{"compound": "rocksalt hafnium mononitride", "space_group": "Fm3̄m, cubic", "system": "(110) surface plane, 9.6-Å-thick slab", "method": "PW91", "remark": "doubtful: it includes the strain energy of another functional's geometry", "surface energy [J/m2]": 2.59}
{"compound": "rhombohedral gallium(III) arsenide (GaAs)", "space_group": "R3̄m, rhombohedral", "system": "(0001) surface plane, 6.7-Å-thick slab", "experimental value": "GaAs (cubic, F-43m): electron affinity = 4.07 eV", "method": "PBEsol+D3", "electron affinity [eV]": 4.01}
{"compound": "orthorhombic KCsCl₂", "space_group": "Cmcm, orthorhombic", "method": "LDA", "remark": "doubtful: it includes the strain energy of another functional's geometry", "formation energy [eV/atom]": -2.12}
{"compound": "rhombohedral Sb₂SSeTe", "space_group": "R3m, rhombohedral", "system": "ultrathin sheet, 1 ML", "method": "LAK", "remark": "doubtful", "electron affinity [eV]": 4.29}
{"compound": "ScCl3", "space_group": "R-3", "system": "sheet, 4 layers", "method": "rVV10", "ionization potential [eV]": 8.13}
{"compound": "Ga2AsSb", "space_group": "P3m1", "experimental value": "GaAs0.5Sb0.5 (alloy, F-43m): band gap = 0.81 eV", "method": "SCAN", "calculated band gap [eV]": 0.00}
{"compound": "rhombohedral GaSbTe₃", "space_group": "R3m, rhombohedral", "system": "ultrathin sheet, 1 ML", "method": "LDA", "calculated band gap [eV]": 0.00}
{"compound": "monoclinic NbTaP₂", "space_group": "Pc, monoclinic", "method": "RPBE", "remark": "doubtful: it includes the strain energy of another functional's geometry", "formation energy [eV/atom]": -0.95}
{"compound": "Na2TaNbS6", "space_group": "R3", "method": "PBE", "hole mass (harmonic mean over directions) [m_e]": 0.929, "highest zone-centre vibration of the computed cell [cm⁻¹]": 452.4}
{"compound": "monoclinic Ge₃Si₇", "space_group": "Cm, monoclinic", "system": "As dopant on a Si site (As_Si) (site 5 of 7), sublattice concentration 1/21", "experimental value": "Si0.7Ge0.3 (alloy, amorphous): optical gap = 1.55 eV (film, hydrogenated (a-Si1-xGex:H), glow discharge)", "method": "PBEsol", "calculated widest gap near the Fermi level [eV]": 0.305, "calculated gap between filled and empty levels [eV]": 0.000}
{"compound": "orthorhombic VTiO₄", "space_group": "Pmn2₁, orthorhombic", "system": "(100) surface plane, 7.3-Å-thick slab", "method": "PBE", "electron affinity [eV]": 4.20}
{"compound": "WTaSi₄", "system": "(010) thin film, ~8 Å thick ({001} of the parent tetragonal lattice), outermost Si replaced by As", "method": "PBE", "remark": "doubtful", "density of states within about 0.2 eV of the Fermi level [states/eV per atom]": 0.443}
{"compound": "monoclinic WHfN₂O₂", "space_group": "Pc, monoclinic", "method": "PET-OMat-S (machine-learned potential)", "lowest optical phonon at the zone centre (negative if imaginary) [cm⁻¹]": 114.4}
{"compound": "w-aluminium nitride", "system": "(112̄0) surface plane, 6.3-Å-thick slab", "experimental value": "AlN (P63mc): electron affinity = 1.9 eV", "method": "HSE06@PBE", "electron affinity [eV]": 2.73}
{"compound": "cubic PbCa₃F₈", "space_group": "Pm3̄m, cubic", "system": "O dopant on a F site (O_F), sublattice concentration 1/16", "method": "PBE", "net spin moment of the cell [μB]": 1, "largest spin moment on one atom [μB]": 0.400}
{"compound": "MnZnS2", "space_group": "P4/mmm", "method": "PBEsol", "remark": "doubtful: it includes the strain energy of another functional's geometry", "energy of mixing from MnS and ZnS in the Fm-3m structure [meV/atom]": -6.897}
{"compound": "Ti2HfCN2", "space_group": "I4/mmm", "system": "Se substituting for C, 1 in 5", "method": "r2SCAN", "lattice constant a [Å]": 3.202, "lattice constant c [Å]": 13.11, "mean distance from the doped site to its 6 nearest neighbours [Å]": 2.468, "change in volume per atom [%]": 5.929}
{"compound": "orthorhombic ScMgB₄", "space_group": "Pmmm, orthorhombic", "system": "Cu dopant on a Mg site (Cu_Mg), sublattice concentration 1/4", "method": "PBEsol", "substitution energy [eV]": 1.29}
{"compound": "GaAlNP", "space_group": "R3m", "system": "(11-20) surface, 10.3 Å film", "method": "LDA", "electron affinity [eV]": 4.43}
{"compound": "ScCu2AlO4", "space_group": "P2/m", "system": "neutral Sc vacancy, 32-atom cell", "method": "PBE", "remark": "doubtful", "net spin moment of the cell [μB]": 0.052, "largest spin moment on one atom [μB]": 0.014}
{"compound": "Cd6SSe2Te3", "space_group": "P3m1", "method": "PBEsol", "calculated gap between filled and empty levels [eV]": 0.098}
{"compound": "trigonal Al₂GaP₃", "space_group": "P3m1, trigonal", "system": "(112̄0) surface plane, 5.8-Å-thick slab", "method": "PBEsol", "ionization potential [eV]": 5.60}
{"compound": "monoclinic SiGe₅N₈", "space_group": "Pm, monoclinic", "system": "neutral missing N atom (v_N) (site 1 of 8), 28 atoms per supercell, pure elements as reference", "method": "PBE", "formation energy [eV]": 3.11}
{"compound": "rhombohedral ScCuAsCl", "space_group": "R3m, rhombohedral", "system": "ultrathin sheet, 2 monolayers", "method": "LDA", "density of states within about 0.2 eV of the Fermi level [states/eV per atom]": 0.909}
{"compound": "CdHgZnSe3", "space_group": "Imm2", "system": "neutral Hg vacancy, 30-atom cell, from the pure elements", "method": "PBE", "remark": "doubtful: it includes the strain energy of another functional's geometry", "formation energy [eV]": 1.58}
{"compound": "diamond cubic elemental silicon", "system": "(111) surface plane, 15.7 Å film with H-terminated surfaces", "experimental value": "bulk Si (cubic, Fd-3m): band gap = 1.12 eV (298 K)", "method": "r2SCAN", "calculated band gap [eV]": 1.09}
{"compound": "zincblende boron monophosphide", "experimental value": "a = 4.538 Å (zinc blende, single crystal, 100 K, single-crystal XRD), density = 2.97 g/cm³ (sphalerite, theoretical (X-ray) density)", "method": "PBE", "lattice constant a [Å]": 4.547, "density [g/cm³]": 2.953, "mean distance to the nearest neighbour [Å]": 1.969, "shortest distance between two atoms [Å]": 1.969}
{"compound": "hexagonal ZnMg₅O₆", "space_group": "P6̄m2, hexagonal", "system": "neutral missing O atom (v_O) (site 4 of 4), 36 atoms per supercell, pure elements as reference", "method": "PBE", "formation energy [eV]": 4.44}
{"compound": "monoclinic arsenic(III) selenide (As₂Se₃)", "space_group": "C2/m, monoclinic", "experimental value": "As2Se3 (phase not stated): formation enthalpy = -102.6 kJ/mol", "method": "SCAN", "remark": "doubtful: it includes the strain energy of another functional's geometry", "formation energy [eV/atom]": -0.12}
{"compound": "rhombohedral BiSbSe₂Te", "space_group": "R3m, rhombohedral", "system": "ultrathin sheet, 2 monolayers", "method": "PBE+D3(BJ)", "ionization potential [eV]": 5.30}
{"compound": "3R-MoTe2", "space_group": "R3m", "system": "neutral Mo vacancy, 36-atom cell, Mo-rich", "method": "vdW-DF-cx", "remark": "doubtful: it includes the strain energy of another functional's geometry", "formation energy [eV]": 3.40}
{"compound": "tetragonal HgAg₂SiTe₄", "space_group": "I4̄2m, tetragonal", "system": "(100) surface plane, 15.7-Å-thick slab", "method": "PBEsol", "ionization potential [eV]": 5.39}